First-principles data

At the PBE+D3 level, Ba4Ge3S9Cl2 (P6_3, no. 173) shows a volume per atom of 27.6 Å^3/atom. Experimentally, Ba4Ge3S9Cl2 (P63) has a volume of 27.96 Å³/atom (293 K, diffraction).
According to DFT (LDA), Rb2CuVS4 (Fddd, no. 70) has a volume per atom of 24.0 Å^3/atom. Measurements on it find a volume of 26.55 Å³/atom (293 K, diffraction).
According to LAK, cubic strontium chloride has a volume per atom of 28.7 Å^3/atom. Experiment gives it a volume of 28.23 Å³/atom (diffraction).
At the DFT-HSE06 level, zinc tungstate (P2/c, no. 13) shows a volume per atom of 11.0 Å^3/atom. Measurements on it find a volume of 11.03 Å³/atom (diffraction).